Simulation summary

FeAu2In (Pmmm, no. 47), +3% uniaxial deformation along [100], cell otherwise fixed | HSE03 | calculated energy gap 0.00 eV
Ba3SrGe2O8 (Amm2, no. 38) | TASK | calculated energy gap 4.11 eV
CrCu3 (I4/mmm) | mBEEF (remark: not the ground state) | calculated energy gap 0.00 eV
ZrNiSi (P-62m, no. 189) | HSE06 | calculated energy gap 0.00 eV
MgSnP2O8 (C2/m, no. 12), +0.5% (010) biaxial strain | B3PW91 | calculated energy gap 5.14 eV
GaAlBi2 (P6_3mc, no. 186) | rev-vdW-DF2 | calculated energy gap 0.00 eV
ScBr2I (C2/m, no. 12), +1.2% (001) biaxial strain | RS-DDH | calculated energy gap 4.33 eV
B2 PdAl (Pm-3m), +0.5% uniaxial strain along [111] | PBEsol | calculated energy gap 0.00 eV
rocksalt PbS, -0.5% (110) biaxial strain | GW (G0W0@PBE) | calculated energy gap 0.70 eV [measured: unstrained PbS (NaCl type, Fm-3m): band gap = 0.42 eV]
Mo8Cr (I4/mmm, no. 139) | BEEF-vdW | calculated energy gap 0.00 eV
C10H2I2O2S2 (P2_1/c, no. 14), at p = 4.5 GPa | r²SCAN+D4 | calculated energy gap 0.54 eV
Ba3NaMg4 (P4/mmm, no. 123) | HSE12s | calculated energy gap 0.00 eV
BiInTe3 (R3m, no. 160) | HISS+SOC | calculated energy gap 0.30 eV
K2NiF4-type Rb2NiF4, uud state | r²SCAN | calculated energy gap 2.54 eV
MgNa2SiSe4 (I-42m, no. 121), at the lattice parameters of MgAg2SiSe4 | HSE06 | calculated energy gap 2.89 eV
Ta5Cr2 (R-3m, no. 166), +1.5% equibiaxial strain in (0001), other strain components zero | optB86b-vdW | calculated energy gap 0.00 eV
CdZnGe2As4 (I-4), +1.6% uniaxial strain along [001] | HSE06 | calculated energy gap 0.71 eV
Pb4SSeTe2 (Pmmm) | HSE06 | calculated energy gap 0.48 eV
PuNi3 (Pm-3m, no. 221) | LDA (VWN) | calculated energy gap 0.00 eV
CdGeS2 (P4/mmm, no. 123), at the lattice parameters of MgGeS2 | HSE06 | calculated energy gap 0.00 eV
TaWCo6 (Pmm2, no. 25) | PBEsol | calculated energy gap 0.00 eV
HgZn4S2Se3 (R3m, no. 160) | PBEsol | calculated energy gap 0.74 eV
MgCd3O4 (Pmmm, no. 47) | HSE06 | calculated energy gap 1.26 eV
Ga5Al3Se7S (P3m1, no. 156) | DSH | calculated energy gap 2.17 eV
orthorhombic BaSi2, at p = 2 GPa | sX-LDA | calculated energy gap 0.89 eV [measured: BaSi2 (Pnma) at ambient pressure: band gap = 1.24 eV (diffuse reflectance)]
β-NiZn (Pm-3m, no. 221) | LDA | calculated energy gap 0.00 eV
CdZnPbO4 (P2/m) | HSE06 | calculated energy gap 1.32 eV
Nb2MoAl (Pm-3m, no. 221) | HSE06 | calculated energy gap 0.00 eV
HfSn3S7Se (R3m), -2.4% biaxial strain in the (0001) plane | r²SCAN | calculated energy gap 0.78 eV
VSnNbS6 (R3, no. 146) | optB88-vdW | calculated energy gap 0.00 eV
ScSb3Se4TeS (Pm, no. 6), at p = 3 GPa | HSE06+D3 | calculated energy gap 0.46 eV
MgInAlSe4 (I-4) | CAM-B3LYP | calculated energy gap 5.45 eV